rock-salt CoO (Fm-3m) (DFT+U geometry obtained with the r2SCAN functional) was studied in r2SCAN+U with independent particles and r2SCAN+U's gap, where its electronic permittivity equals 5.14. In experiments on it, the electronic permittivity is 5.3 (295 K). Within revPBE+D3, wurtzite ZnS is found to have an electronic permittivity of 5.74. Experiment gives ZnS (F-43m) an electronic permittivity of 5.13. Within r2SCAN with independent particles and G0W0's gap, perovskite KMgF3 (using the r²SCAN-relaxed structure) is found to have an electronic permittivity of 1.87. In the lab, KMgF3 (Pm-3m) shows an electronic permittivity of 2.04 (cubic perovskite). stibnite Sb2S3 (Pnma) was studied in PBE0, where its electronic permittivity equals 8.71. Experiment gives it an electronic permittivity of 7.2 (orthorhombic, in the basal plane). chalcopyrite-type ZnSiP2 (r2SCAN-D4 optimized structure) was studied in DFT (r2SCAN), where its electronic permittivity equals 9.48. In the lab, ZnSiP2 (I-42d) shows an electronic permittivity of 9.68 (along c, 300 K, infrared reflectivity). Within PBE+D3, Ba(N3)2 (P21/m) is found to have an electronic permittivity of 3.05. celestine (SrSO4) (Pnma) (on the r2SCAN structure) was studied in DFT (PBEsol) (remark: on the structure from r²SCAN), where its electronic permittivity equals 2.83. inverse perovskite LiBaF3 was studied in HSEsol, where its electronic permittivity equals 2.49. ZrSiO4 (I41/amd) (on the r2SCAN structure) was studied in r2SCAN with independent particles and r2SCAN's gap, where its electronic permittivity equals 3.88. In experiments on it, the electronic permittivity is 3.84 (zircon, above 10^12 Hz). Within BLYP, monazite NdPO4 is found to have an electronic permittivity of 3.41. rock-salt PbTe (Fm-3m) was studied in DFT (PBE), where its electronic permittivity equals 26.5. In the lab, PbTe (Fm-3m) shows an electronic permittivity of 33 (approximate value). perovskite RbMnF3 (Pm-3m) (DFT+U geometry obtained with the r2SCAN functional) was studied in r2SCAN+U with independent particles and r2SCAN+U's gap, where its electronic permittivity equals 2.36. In experiments on it, the electronic permittivity is 2.09 (single crystal, infrared reflectivity at room temperature). GdAlO3 perovskite (Pnma) (on the r2SCAN+D4 structure) was studied in hybrid DFT (HSE06) (remark: on the structure from r²SCAN+D4), where its electronic permittivity equals 3.93. ZnO was studied in r2SCAN0, where its electronic permittivity equals 3.53. When it is measured, the electronic permittivity is 3.7 (wurtzite, 298 K). Within HSEsol, trigonal Sr3Ga3TaSi2O14 (P321) is found to have an electronic permittivity of 3.14. orthorhombic Ni3(BO3)2 (Pnnm) was studied in HSEsol, where its electronic permittivity equals 3.70. Within DFT (PBE), Ba5Nb4O15 (P-3m1) is found to have an electronic permittivity of 4.99. Within RPBE, MgAl2O4 spinel (Fd-3m) is found to have an electronic permittivity of 3.09. In the lab, it shows an electronic permittivity of 3 (square of refractive index). Within r2SCAN+U with independent particles and r2SCAN+U's gap, rhombohedral Cr2O3 (R-3c) (DFT+U geometry obtained with the r2SCAN functional) is found to have an electronic permittivity of 5.98. Experiment gives it an electronic permittivity of 6.5 (square of refractive index). PrScO3 (Pnma) was studied in PBE+D3, where its electronic permittivity equals 4.93. Within DFT (LDA), rutile MgF2 (P42/mnm) is found to have an electronic permittivity of 2.06. In the lab, MgF2 (P42/mnm) shows an electronic permittivity of 1.91 (rutile). Within r2SCAN+D3, 1:2 ordered perovskite Ba3MgTa2O9 is found to have an electronic permittivity of 4.26. orthorhombic BaEr2CuO5 (Pnma) was studied in HSEsol, where its electronic permittivity equals 4.26. Within r2SCAN0, delafossite CuAlO2 (R-3m) is found to have an electronic permittivity of 4.37. Experimentally, CuAlO2 (R-3m) has an electronic permittivity of 3.6 (single crystal, along c, refractive index from interference fringes).